First-principles data

r2SCAN+DMFT at 600 K predicts that NaCl-type manganese mononitride has a fraction of states at the poorer edge of the gap from a single magnetic species in dynamical mean-field theory of 0.00 % and a site-averaged persistent magnetic moment μ_Mn in DMFT of 3.13 μ_B. DFT-r2SCAN predicts that BaAlH5 (Pna21, orthorhombic) has a net magnetic moment μ of 0.00 μ_B/atom. DFT-r2SCAN predicts that ScPdGa (Pnma, orthorhombic) has an atomic volume of 17.2 Å3/atom. DFT-r2SCAN gives LiSi3P3 (Pbam, orthorhombic) a net magnetic moment μ of 0.00 μ_B/atom. rev-vdW-DF2 predicts that Sb3Te2Se (P-3m1, trigonal) has an atomic volume of 31.0 Å3/atom. r2SCAN+U gives CaCoSi2O6 pyroxene a bulk modulus B0 of 119 GPa. DFT-r2SCAN predicts that the (001) Ba2OTe surface (P4/nmm, tetragonal) has a surface energy of 0.10 J/m^2. the RPA on formation and cohesion (on r2SCAN's orbitals) gives WC-type vanadium nitride a random-phase-approximation (RPA) formation energy of -1.179 eV per atom. As measured, VN (face centred cubic, Fm-3m) has a formation enthalpy of -218 kJ/mol. DFT-HSE06 predicts that BaCaBiF7 (P21/c) has a theoretical band gap of 7.00 eV. r2SCAN+U gives VSb4O12 (P1) a G of 78 GPa and a modulus of elasticity in tension of 194 GPa. G0W0 with the Bethe-Salpeter equation (from r2SCAN) predicts that Zn3WN4 (Pmn21, orthorhombic) (remark: estimated for the indirect exciton, with the direct one at 3.75 eV) has a theoretical optical band gap (G0W0-BSE) of 3.50 eV. Experimentally, it has a band gap of 4.0 eV (powder, diffuse reflectance). r2SCAN+U gives rock-salt MnO (Fm-3m) an atomic volume of 10.9 Å3/atom. In experiments on MnO (Fm-3m), the volume is 10.97 Å³/atom (diffraction). DFT-PBEsol gives Zr6CoAl2 (P-62m) a bulk modulus B0 of 113 GPa. DFT-r2SCAN gives LaAgZnAs2 (P21/m) a density of 6.75 g/cm³, a decomposition energy (negative if stable) of -9 meV per atom and a cohesive energy of the solid of 3.64 eV per atom. DFT-HSE06 predicts that Ca2Ru2O7 (Fd-3m, cubic) has an atomic volume of 11.9 Å3/atom. r2SCAN+U predicts that Li8Fe4O11 (P1, triclinic) has a net magnetic moment μ of 0.00 μ_B/atom. DFT-HSE06 gives Rb2VO3 (Cmce, orthorhombic) a theoretical band gap of 2.79 eV. DFT-r2SCAN predicts that FeB-type TiSi (Pnma) has a bulk modulus B0 of 155 GPa. DFT-r2SCAN gives the (101) surface of Y2Ir2Si (C2/c) a workfunction of 3.63 eV. r2SCAN+rVV10 gives MgBe2H6 (C2/c, monoclinic) an atomic volume of 8.6 Å3/atom. AFQMC on cohesion (with the RPA's size correction) predicts that CdAsP (I212121, orthorhombic) has a cohesive energy from auxiliary-field quantum Monte Carlo of 2.60 eV per atom and a fraction of the cohesive energy due to electron correlation of 65.4 %. r2SCAN+rVV10 predicts that C4N4S3 (Pbcn, orthorhombic) has an atomic volume of 15.4 Å3/atom. In the lab, it shows a volume of 16.31 Å³/atom (293 K, diffraction). DFT-r2SCAN predicts that the (130) YMn2B6 surface (Immm, orthorhombic) has a workfunction of 3.97 eV. DFT-r2SCAN gives Ca2Pt2Ge (Fdd2, orthorhombic) an atomic volume of 21.4 Å3/atom.